Calculated properties

monoclinic Al1 Na1 O8 S2 in C2/m, no. 12
functional: HSE06
theoretical minimum direct energy gap: 7.93 eV
ρ_calc: 2.79 g cm⁻³
energy above the convex hull of competing phases: -3 meV atom⁻¹
lab value: density = 2.85 g/cm³ (monoclinic)

Cs2FeCl5 in P4/mmm
functional: r2SCAN+U+rVV10
theoretical minimum direct energy gap: 2.12 eV

monoclinic Ca1 P2 Se6 Sn1 in P2_1, no. 4
functional: HSE06
theoretical minimum direct energy gap: 2.50 eV

Tl2HgSnSe4 in I-42m
functional: HSEsol
theoretical minimum direct energy gap: 0.99 eV
ρ_calc: 7.89 g cm⁻³
energy above the convex hull of competing phases: -12 meV atom⁻¹
lab value: band gap = 1.26 eV, density = 7.7871 g/cm³ (tetragonal, X-ray density)

monoclinic Cs2 Se3 Tl4 in C2/m, no. 12
functional: r2SCAN+rVV10
theoretical minimum direct energy gap: 1.29 eV

orthorhombic Cl1 Hg1 in Pna2_1, no. 33
functional: HSE06
theoretical minimum direct energy gap: 3.57 eV

LaYCu6S8 in Cm
functional: HSE06
theoretical minimum direct energy gap: 1.07 eV

trigonal Be1 F6 Pb2 in P-3m1, no. 164
functional: HSE06
theoretical minimum direct energy gap: 6.43 eV
ρ_calc: 7.97 g cm⁻³
energy above the convex hull of competing phases: 168 meV atom⁻¹

tetragonal Na3SbS4 in P-42_1c, no. 114
functional: HSE06
theoretical minimum direct energy gap: 3.17 eV
ρ_calc: 2.80 g cm⁻³
energy above the convex hull of competing phases: -10 meV atom⁻¹

tetragonal Ba1 O6 Pa1 U1 in P4_2/mmc, no. 131
functional: r2SCAN+U
theoretical minimum direct energy gap: 2.40 eV

PtI3Cl in Cc
functional: HSE06
theoretical minimum direct energy gap: 1.12 eV

orthorhombic K1 Mn1 O2 in Pmn2_1, no. 31
functional: PBE0
theoretical minimum direct energy gap: 4.66 eV
ρ_calc: 3.91 g cm⁻³

monoclinic Co1 K1 O4 V1 in Cc, no. 9
functional: r2SCAN+U
theoretical minimum direct energy gap: 2.84 eV

trigonal Ag2 Au1 S2 Tl1 in P-31m, no. 162
functional: HSE06
theoretical minimum direct energy gap: 2.11 eV
ρ_calc: 6.44 g cm⁻³
energy above the convex hull of competing phases: 32 meV atom⁻¹

trigonal Br6 K2 Sn1 in P-31m, no. 162
functional: HSE06
theoretical minimum direct energy gap: 2.88 eV

cubic Cs2 S5 Si2 in P-43m, no. 215
functional: PBE
theoretical minimum direct energy gap: 3.19 eV